## TaPt2Se4STe (Cm)
r2SCAN results
formation energy: -0.50 eV/atom

## D022 TaPd3
r²SCAN+SOC results
formation energy: -0.49 eV/atom
lab value: formation enthalpy -144.4 kJ/mol (direct synthesis calorimetry at 1473 K)

## CaVCrB6 (Imm2), +1.6% biaxial strain in the (001) plane
HSE06 results
calculated band gap: 0.00 eV

## Y2Zr2Se7 (C2/m)
HSE06 results
formation energy: -1.66 eV/atom

## Zr2TaTe6 (C2/m)
r²SCAN+rVV10 results
density of states within about 0.2 eV of the Fermi level: 0.435 states/eV per atom

## PdAg6Au2In3 (P3m1)
PBEsol results
density: 11.64 g/cm³
mean distance to the nearest neighbour: 2.780 Å
lattice constant a: 4.633 Å
lattice constant c: 11.45 Å
mean distance from the Ag site to its first shell of neighbours: 2.938 Å

## K2AlF6 (P-3m1), at 5 GPa
r2SCAN results
change in volume: -9.816 %

## Sn7Ga2O6 (C2/m)
PET-OMat-S (machine-learned potential) results
remark: without LO-TO splitting
highest zone-center phonon frequency: 421 cm-1

## Ta4Ti5 (I4/mmm)
PET-OMAD-S (machine-learned potential) results
remark: without LO-TO splitting
highest zone-center phonon frequency: 218 cm-1

## Zr2Mo3WO16 (P1)
r2SCAN results
calculated smallest direct gap: 3.409 eV

## SiGe (P-6m2)
TASK results
hole mass (harmonic mean over directions): 0.199 m_e

## Pd3Ni3Ag2AuSn6 (R3), -1% biaxial strain in the (10-10) plane
HSEsol results
volume: 17.3 Å³/atom

## ScVMo4 (C2/m)
PET-OMat-S (machine-learned potential) results
volume: 16.0 Å³/atom

## TaTi3C2Ge2 (Pmm2), +1.6% uniaxial strain along [001]
r²SCAN-L results
remark: doubtful: the average over energy may be far from the value at the Fermi level itself, and can even change the other way
density of states within about 0.2 eV of the Fermi level: 0.559 states/eV per atom

## Na2TlInBr4 (Imma)
SCAN results
hole mass (harmonic mean over directions): 1.934 m_e

## RuPd3Ir2Si3 (Cm)
HSE06 results
density of states within about 0.4 eV of the Fermi level: 0.446 states/eV per atom

## In6NP4As (P3m1)
MACE-MPA-0 (machine-learned potential) results
shear modulus (Hill average): 26.28 GPa
Young's modulus (Hill average): 69.44 GPa
elastic constant C11: 102.5 GPa
elastic constant C12: 56.07 GPa
elastic constant C13: 37.75 GPa
elastic constant C33: 115.4 GPa

## CaReF6 (R-3), -0.8% uniaxial strain along [0001]
HSE06 results
extinction coefficient at 589 nm: 0.000

## V2SnS4Se2 (P3m1)
LDA results
remark: doubtful: the smearing may have much effect on the result
net magnetic moment: 0.03 μB/atom

## MnCo4Pd4 (I4/mmm), on the lattice of MnCo4Ni4
PBEsol results
mean distance to the nearest neighbour: 2.370 Å
mean distance from the Pd site to its 12 nearest neighbours: 2.485 Å

## In2Al2P3Sb (R3m)
r2SCAN results
formation energy: -0.38 eV/atom

## GeV2C2Sn (I-4m2)
PET-OMat-S (machine-learned potential) results
formation energy: 0.65 eV/atom

## In3PAs2 (I-4m2)
r²SCAN+D3(BJ) results
calculated band gap: 0.46 eV
lab value: In3PAs2 (alloy, F-43m): band gap 0.7 eV (0 K, transmission edge and photoluminescence)

## MnCo4Pt (P2/m), +3% uniaxial strain along [100]
PBEsol results
longest distance from Co to its first shell of neighbours: 2.616 Å
mean transverse strain: -0.762 %

## CuS (C2/m)
r2SCAN results
formation energy: -0.22 eV/atom
lab value: CuS (hexagonal, P63/mmc): formation enthalpy -53 kJ/mol

## WN (P6_3mc), started as P63mc
PBEsol results
volume: 10.0 Å³/atom
lab value: WN (P-6m2): volume 10.23 Å³/atom (diffraction)

## Fe2PtCoNi4 (P4/mmm)
PBEsol results
remark: without LO-TO splitting
highest zone-center phonon frequency: 268 cm-1

## Heusler NbCo2Al
TM results
net magnetic moment: 0.50 μB/atom
lab value: saturation moment per atom 0.3375 μB

## C32H22CuN8O4S4 (P1)
PET-OMat-S+D3(BJ) (machine-learned potential) results
volume: 11.1 Å³/atom
lab value: volume 11.68 Å³/atom (293 K, diffraction)

## PbRhF6 (R-3m)
PBEsol results
density of states within about 0.2 eV of the Fermi level: 0.745 states/eV per atom
spin polarisation near the Fermi level: -90.09 %
largest spin moment on one atom: 0.641 μB

## C30H18 (C2/c), at 4 GPa
r²SCAN+D4 results
calculated smallest direct gap: 1.087 eV

## CoNiAl2 (Fm-3m)
PET-OMat-S (machine-learned potential) results
shear modulus (Hill average): 65.52 GPa
Young's modulus (Hill average): 173.1 GPa
elastic constant C11: 192.9 GPa
elastic constant C12: 144.8 GPa
elastic constant C44: 124.6 GPa
Poisson's ratio (Hill average): 0.321